Compound; Symmetry; Method; Atomic volume [Å3/atom]; experiment
rhombohedral perovskite LaAlO₃; -; PBEsol; 11; volume 10.85 Å³/atom (diffraction)
YScInN₃; P3m1, no. 156; PBE; 13; -
MoO₃-II; P2₁/m, no. 11; rev-vdW-DF2; 13; MoO3 (Pnma): volume 12.68 Å³/atom (293 K, diffraction)
Ba2TiO4; I4/mmm; PET-OMat-S (machine-learned potential); 16; Ba2TiO4 (P21/c): volume 17.65 Å³/atom (diffraction)
FeB; Cmcm, no. 63; PET-OMat-S (machine-learned potential); 8; FeB (Pnma): volume 8.23 Å³/atom (300 K, diffraction)
LaY₂TaO₇; Cmcm, no. 63; r²SCAN; 14; -
Mn₂CoNiAl₂Si₂; P-4m2, no. 115; r²SCAN; 11; -
zinc blende CdS; -; PET-OMAD-S (machine-learned potential); 25; volume 24.81 Å³/atom (diffraction)